BaZrAs2O8 [P-3, no. 147], Ti_{As}, substituted fraction x = 1/6 / DFT-HSE06 / calculated widest gap near the Fermi level 4.545 eV / calculated gap between filled and empty levels 1.232 eV / net spin moment of the cell 1 μB / largest spin moment on one atom 0.662 μB
MoAs2 [C2/m, no. 12] / DFT-r2SCAN / volume 17.0 Å³ per atom; vs lab value: MoAs2 (C2): volume 16.77 Å³/atom (diffraction)
AcCuF6 [R-3m], (11-20) surface, 10.7 Å film / DFT-PBEsol / electron affinity 8.12 eV
Ti5Mo3N4 [Pmm2, no. 25], Ti_{i}^{0}, 24 atoms/cell / DFT-r2SCAN / density of states within about 0.4 eV of the Fermi level 0.574 states/eV per atom
wurtzite InN [P63mc, no. 186], Mn_{In}, x_Mn = 12.5% / HSEsol (remark: doubtful: the run may have ended in a false, metastable or unconverged electronic or spin state) / calculated gap between filled and empty levels 0.000 eV / largest spin moment on one atom 3.698 μB
Nb4NiInC2 [P-6m2, no. 187], O_{i}^{0}, vs. pure elements, 32 atoms/cell / DFT-r2SCAN / formation energy -1.38 eV
Mo9PtNiCu [P4mm, no. 99], Nb_{Mo} (next to 8 Mo and 4 Ni), substituted fraction x = 1/36 / r2SCAN+SOC (remark: doubtful: it includes the strain energy of another functional's geometry) / substitution energy -0.08 eV
Sr3HfAl2O9 [P-3m1, no. 164], Va_{O}^{0} (next to 1 Al and 1 Hf), vs. pure elements, 45 atoms/cell / WC (remark: doubtful: it includes the strain energy of another functional's geometry) / formation energy 0.63 eV